At the SevenNet-0 (machine-learned potential) level, the neutral O_i defect in willemite-II silicon nitride [I-43d, cubic] (28-atom host supercell, N-rich regime) shows a formation energy of 2.42 eV. At the PBEsol level, the (010) surface of Ca2PbO4 (calcium plumbate) [Pbam, orthorhombic] (4.9-Å-thick slab) shows a surface energy of 1.16 J/m². At the PBEsol level, the (110) surface of L10 NiFe [P4/mmm] (7.0 Å film) shows a net magnetic moment of 1.72 μB per atom. When bulk PdSe (P42/m) is measured, the band gap is 0.2 eV (thermal gap). At the PBEsol level, the (11-20) surface of PdSe (palladium(II) selenide) [P63/mmc, hexagonal] (5.7-Å-thick slab) shows a calculated band gap of 0.00 eV. At the r2SCAN level, the neutral V_Sn defect in BaCdSnH2 [P3m1, trigonal] (supercell size: 40 atoms, reference: pure elements) shows a formation energy of 2.25 eV. At the PET-OMat-S (machine-learned potential) level, the neutral Ge_C defect (next to 2 Ge and 2 Si) in SiGeC2 [P-4m2, tetragonal] (supercell size: 32 atoms, reference: pure elements) shows a formation energy of 3.57 eV. At the PBEsol level, the (001) HfTiSi4 surface [P2/c, monoclinic] (8.4-Å-thick slab) shows a work function of 4.18 eV. At the AM05 level, the Fe_Ni defect in skutterudite NiSb3 (25% Fe-doped) shows a density of states within about 0.4 eV of the Fermi level of 0.422 states/eV per atom. According to PBEsol, the (10-10) Al5GaAs6 surface [P31m, trigonal] (6.1-Å-thick slab) has an ionization potential of 5.46 eV. According to PBEsol, the (111) Pt3Hg surface [Pm-3m, cubic] (11.5-Å-thick slab) has a surface energy of 1.27 J/m². At the LAK level, a sheet of 1T-HfSe2 [P-3m1] (2 layers) shows an ionization potential of 5.84 eV. According to PET-MAD-S 1.6 (machine-learned potential), the La_Ba defect in BaAlSi [P-6m2, hexagonal] (1 out of 8) has a substitution energy of -0.47 eV. At the LDA level, the (110) zincblende SnGe surface (slab thickness 4.3 Å, H-passivated) shows an ionization potential of 4.77 eV. At the optB88-vdW level, Pt3CuAl8 [Cmmm, orthorhombic] shows a density of states within about 0.4 eV of the Fermi level of 0.369 states/eV per atom. According to PBEsol, the (110) CsCl-type NiMn surface (6.1-Å-thick slab) has a mean distance to the nearest neighbour of 2.432 Å, a distance between the film's outermost nuclei of 4.139 Å and a shortest distance between two atoms of 2.375 Å. At the PBEsol level, the (001) surface of PtCuAl2 [P21] (4.8 Å film) shows a mean distance to the nearest neighbour of 2.460 Å, a distance between the film's outermost nuclei of 2.972 Å and a shortest distance between two atoms of 2.437 Å. Experimentally, the (110) surface of Ag (Fm-3m) has a work function of 4.5 eV (single crystal, (110) face). At the PBE level, the (110) face-centered cubic silver surface (11.7-Å-thick slab) shows a work function of 4.23 eV. At the HSE03 level, the (11-20) Cd2HgS2Te surface [P3m1, trigonal] (4.3-Å-thick slab) shows a calculated smallest direct gap of 2.483 eV. Experiment gives WSi2 (I4/mmm) a work function of 4.62 eV. According to PBEsol, the (001) tetragonal tungsten disilicide surface [I4/mmm, tetragonal] (11.8-Å-thick slab) has a work function of 4.54 eV. At the PBEsol+D3(BJ) level, a neutral Si vacancy in alpha-cristobalite SiO2 [P41212] (24-atom cell) shows a net spin moment of the cell of 4 μB and a largest spin moment on one atom of 0.764 μB. According to LDA, a sheet of 1T-HfS2 [P-3m1] (1 layer) has an ionization potential of 6.50 eV. According to PBEsol, the (11-20) surface of SrCa4S5 [R-3m] (6.1 Å film) has a surface energy of 1.04 J/m². According to r²SCAN+D4, the (10-10) wurtzite gallium nitride surface [P63mc, hexagonal] (11.0-Å-thick slab) (remark: doubtful: it includes the strain energy of another functional's geometry) has a surface energy of 2.11 J/m². According to EAM (force field), the (100) TiMoAl4 surface [P2/m, monoclinic] (18.3-Å-thick slab) has a surface energy of 1.49 J/m². When bulk SnS2 (CdI2 type, P-3m1) is measured, the smallest direct gap is 2.88 eV (single crystal, forbidden direct transitions, optical absorption). According to HSE06@PBE, a 2D slab of 2H-tin disulfide (3L) has a calculated smallest direct gap of 2.520 eV. According to PBE, the (11-20) TlBiSeTe surface [R3m, rhombohedral] (8.7-Å-thick slab) has a surface energy of 0.26 J/m². At the revPBE level, PtPdSi2 [Pmn21, orthorhombic] (remark: doubtful: it includes the strain energy of another functional's geometry) shows a formation energy of -0.57 eV per atom. According to r²SCAN+D3(BJ), a sheet of Bi2Sb2SeTe5 [Pm] (1 layer) has a formation energy of -0.16 eV per atom. Measurements on MgZnO2 (alloy, P63mc) find a band gap of 4.5 eV (film). At the optB88-vdW level, the In_Mg defect (site 1 of 2) in MgZnO2 [P3m1, trigonal] (1 out of 8) shows a calculated widest gap near the Fermi level of 1.046 eV and a calculated gap between filled and empty levels of 0.000 eV. In the lab, NbAs2 (C2/m) shows a = 9.356, c = 7.797 Å (monoclinic C12/m1, powder XRD, on the paper's own axes) and a density of 7.41 g/cm³ (monoclinic). At the PBEsol level, NbAs2 (niobium diarsenide) [C2/m, monoclinic] shows a lattice constant a of 9.329 Å, a lattice constant b of 3.364 Å, a lattice constant c of 7.770 Å, a density of 7.591 g/cm³, a mean distance to the nearest neighbour of 2.596 Å and a β of the conventional cell of 119.4 °. According to PBE, the (001) surface of ScAlO3 [C2/m] (6.4 Å film) has a mean distance to the nearest neighbour of 1.934 Å, a distance between the film's outermost nuclei of 4.198 Å and a shortest distance between two atoms of 1.821 Å. In the lab, Sb2Se3 (Pnma) shows a formation enthalpy of -127.7 kJ/mol (298 K). According to PBE+D2, Sb2Se3 (antimony selenide) [Pnma, orthorhombic] (remark: doubtful: it includes the strain energy of another functional's geometry) has a formation energy of -0.25 eV per atom.